[SevenNet-0+D3(BJ) (machine-learned potential)] rhombohedral bismuth telluride Bi8Te3 (space group R-3m, #166) (remark: without LO-TO splitting): top zone-centre optical mode = 130 1/cm
[PET-OMat-S (machine-learned potential)] monoclinic MgAg2SiS2TeSe (space group Cc, #9): E_f = -0.36 eV/atom
[GGA-PBEsol] Co3Sn2S2 (space group R-3m), -1% biaxial strain in the (10-10) plane: calculated bandgap energy = 0.00 eV [measured: unstrained Co3Sn2S2 (R-3m): band gap = 0 eV (metallic, no gap)]
[r²SCAN] LuSbO3 (space group R3m): volume = 16.8 A^3/atom